First-principles data

r²SCAN+rVV10 predicts that the (010) surface of monoclinic PtNiGeSi [P2_1/m] (d_slab = 7.1 Å) has a work function of 4.9 eV.
optB88-vdW predicts that a (110)-cut slab of MgTiAgTl (about 10 Å thick, with lead in place of the outermost thallium) has a work function of 4.2 eV.
vdW-DF-cx predicts that the (010) surface of orthorhombic VMo4 [Fmmm] (d_slab = 6.7 Å) has a work function of 4.5 eV.
DFT-PBE gives the (110) surface of tetragonal Ti2CN [P4/mmm] (d_slab = 8.5 Å) a work function of 3.5 eV.
DFT (LDA) gives a sheet of TiSnSe4 [P2/m] (2 layers) a work function of 6.0 eV.
DFT (LDA) predicts that the (010) surface of orthorhombic ordered Ta0.5Nb0.5As [Imm2] (d_slab = 6.9 Å) has a work function of 5.0 eV.
WC gives the (0001) surface of α-hafnium (d_slab = 17.7 Å) a work function of 4.4 eV. In experiments on Hf (P63/mmc), the work function is 3.9 eV (commercially pure, 0.2-3% Zr).
rev-vdW-DF2 predicts that a 2D sheet of monoclinic Hf3S2Se2Te2 [C2/m] (1-layer-thick film) has a work function of 5.1 eV.
DFT-PBE gives the (11-20) surface of hexagonal NiFe [P-6m2] (d_slab = 6.2 Å) a work function of 3.9 eV.
DFT-PBE predicts that the (001) surface of orthorhombic TiRuSi [Pnma] (d_slab = 10.9 Å) has a work function of 3.6 eV.
DFT-PBEsol predicts that the (100) surface of tetragonal SnSb (tin antimonide) [I-4m2] (d_slab = 5.9 Å) has a work function of 3.9 eV.
DFT-PBEsol predicts that the (010) surface of orthorhombic TiNiSi [Pnma] (7.3 Å film) has a work function of 4.5 eV.
DFT-PBE predicts that the (111) surface of L12 Cu3Au [Pm-3m] (6.6 Å film) has a work function of 4.9 eV.
DFT (r2SCAN) gives the (100) surface of SrPd2As2 [I4/mmm] (6.5 Å film) a work function of 3.9 eV.
PBE+D3(BJ) gives a sheet of vulcanite (CuTe) [Pmmn] (4 layers) a work function of 4.4 eV.
DFT-PBE gives the (100) surface of beta-tin-type InSb [I-4m2] (5.8 Å film) a work function of 4.4 eV. Experimentally, InSb (zinc blende, F-43m) has a work function of 4.77 eV.
DFT-PBE predicts that the (010) surface of FeNiB2 [Amm2] (4.4 Å film) has a work function of 4.7 eV.
DFT-PBE predicts that the (010) surface of orthorhombic NiCu2 [Immm] (d_slab = 5.4 Å) has a work function of 4.8 eV.
DFT-PBEsol predicts that the (10-11) surface of GeSb2Te4 [R-3m] (3.7 Å film) has a work function of 4.9 eV.
DFT (LDA) predicts that the (010) surface of monoclinic Pt2NiCd [C2/m] (d_slab = 6.9 Å) has a work function of 4.9 eV.
DFT-PBE gives a sheet of 6R-TaS2 [R3m] (1 layer) a work function of 5.9 eV. When TaS2 (P63/mmc) is measured, the work function is 5.6 eV.
WC predicts that the (100) surface of WMoSi4 [C2/m] (11.8 Å film) has a work function of 4.5 eV.
DFT-PBEsol predicts that the (10-10) surface of hexagonal MnNbC2 [P6_3/mmc] (d_slab = 12.2 Å) (remark: doubtful) has a work function of 4.6 eV.
DFT (LDA) gives the (10-10) surface of hexagonal HfN (hafnium nitride) [P6_3/mmc] (d_slab = 8.2 Å) a work function of 4.0 eV. Experiment gives HfN (Fm-3m) a work function of 3.7 eV.
DFT (r2SCAN) gives the (100) surface of tetragonal MnFeNi2 [I-4m2] (d_slab = 7.1 Å) a work function of 4.2 eV.
DFT-PBEsol predicts that a 2D sheet of VSnSe2S2 has a work function of 5.5 eV.
DFT-PBE gives the (001) surface of tetragonal TiPt8 [I4/mmm] (d_slab = 5.9 Å) a work function of 5.3 eV.
PBE+D3(BJ) gives a 2D sheet of trigonal SnSTe [P3m1] (4 ML) a work function of 5.5 eV.
DFT-PBEsol predicts that a neutral Au vacancy in a sheet of AuInSe2 (36-atom cell) (remark: doubtful) has a work function of 4.6 eV.
DFT-PBEsol predicts that the (100) surface of HfTiN [Pmn21] (4.7 Å film) has a work function of 3.5 eV.
DFT-PBE predicts that a (001) film of Ta2VC3 (about 14 Å thick ({110} on the underlying cubic axes)) has a work function of 4.0 eV.
DFT-PBEsol gives a neutral Bi antisite on the Ge site in a sheet of GeBi2Te4 (in-plane strain ε_xx = ε_yy = +1%, 28 atoms per cell) (remark: doubtful) a work function of 4.5 eV.